| compound | space group | system | theory | remark | result | observed |
|---|---|---|---|---|---|---|
| gallium trifluoride (GaF₃) | R3̄c, No. 167 | - | SCAN | - | volume 11.4 Å³/atom | volume = 11.77 Å³/atom (293 K, diffraction) |
| WMo₃Te₈ | Imm2, No. 44 | -0.75% uniaxial strain along [100] | rev-vdW-DF2 | - | volume 25.3 Å³/atom | - |
| TiTa₂Si₆ | C222, No. 21 | - | PW91 | - | density of states within about 0.2 eV of the Fermi level 0.236 states/eV per atom | - |
| Sr₂PH | P3m1, No. 156 | - | HSE | - | calculated smallest direct gap 2.302 eV | - |
| Na₂TaNbO₆ | R3, No. 146 | -2% biaxial strain in the (0001) plane | HSE06@PBE | - | calculated band gap 6.27 eV | - |
| GaAlP₂ | R3m, No. 160 | +3.6% biaxial strain in the (0001) plane, other dimensions held | r2SCAN+D4 | - | energy relative to the unstrained cell 34.53 meV/atom; mean in-plane stress, positive in tension 7.026 GPa | - |
| Ru₂PtAg | P3m1, No. 156 | at 12 GPa | r²SCAN | - | change in volume -4.489 % | - |
| NbBPb₂ | R3m, No. 160 | - | WC | - | density of states within about 0.2 eV of the Fermi level 0.512 states/eV per atom; mean Fermi velocity 4.796 10⁵ m/s | - |
| CuC₂N₂Se₂ | - | nanosheet | AM05 | - | work function 5.44 eV | - |
| Fe₆PtGe | P4/mmm, No. 123 | - | WC | - | density of states within about 0.2 eV of the Fermi level 0.799 states/eV per atom; spin polarisation near the Fermi level -23.93 %; largest spin moment on one atom 2.588 μB | - |
| Hf3GeO8 | P2/m | at 3 GPa | GGA-PBEsol | - | hole mass (harmonic mean over directions) 1.738 m_e | - |
| matlockite PbFCl | - | -1.5% biaxial strain in the (001) plane | WC | doubtful | hole mass (harmonic mean over directions) 0.947 m_e | - |
| PbSi₂CGe₂ | P3m1, No. 156 | - | r²SCAN | doubtful: it includes the strain energy of another functional's geometry | formation energy 0.33 eV/atom | - |
| MgBeSe₂ | P6₃mc, No. 186 | - | GLLB-SC | - | mean electron effective mass 0.24 m_e | - |
| Sr2TiIrO6 | P4/mmm | - | GGA-PBEsol | - | volume 12.0 Å³/atom | - |
| chalcopyrite cadmium silicon arsenide | - | - | GGA-PBEsol | - | lattice constant a 5.875 Å; lattice constant c 10.96 Å; density 5.096 g/cm³; mean distance to the nearest neighbour 2.430 Å | a = 5.884, c = 10.882 Å (chalcopyrite, 298 K), density = 5.12 g/cm³ (chalcopyrite, 298 K, X-ray) |
| WMoAl₁₀ | P312, No. 149 | -1% uniaxial strain along [1-100] | PET-MAD-S 1.6 (machine-learned potential) | - | volume 15.0 Å³/atom | - |
| Mo₄SSe₇ | Pm, No. 6 | -1.2% uniaxial strain along [100] | rev-vdW-DF2 | - | calculated smallest direct gap 1.090 eV | - |
| Ni₄GeSi₃ | P2₁, No. 4 | - | SCAN | - | density of states within about 0.4 eV of the Fermi level 0.280 states/eV per atom | - |
| CoNi₃B₂ | C2, No. 5 | -3.6% biaxial strain in the (100) plane, other dimensions held | GGA-PBE | doubtful | energy relative to the unstrained cell 46.58 meV/atom | - |
| HfTi2VO8 | Cm | +3% biaxial strain in the (001) plane, other dimensions held | GGA-PBE | doubtful | energy relative to the unstrained cell 23.59 meV/atom | - |
| CoPdGe₂ | P2₁, No. 4 | -2% biaxial strain in the (001) plane | GGA-PBEsol | - | lattice constant a 4.665 Å; lattice constant b 4.631 Å; lattice constant c 5.122 Å; density 9.323 g/cm³; mean distance to the nearest neighbour 2.382 Å; shortest distance from Pd to its first shell of neighbours 2.464 Å | - |
| Sn₃GeO₈ | Pmmm, No. 47 | -0.5% biaxial strain in the (001) plane | GGA-PBEsol | - | lattice constant a 3.127 Å; lattice constant b 6.575 Å; lattice constant c 6.684 Å; density 6.729 g/cm³; mean distance to the nearest neighbour 1.990 Å; shortest distance from Ge to its first shell of neighbours 1.926 Å | - |
| cotunnite (PbCl2) | Pnma | +2.4% biaxial strain in the (010) plane | HSE06@PBE | doubtful: the k-points may have missed a band edge, or a crossing of bands | calculated band gap 4.83 eV | unstrained PbCl2 (orthorhombic, Pnma): band gap = 4.86 eV (5 K, from n=1 and n=2 excitons, assumed hydrogenic, exciton series) |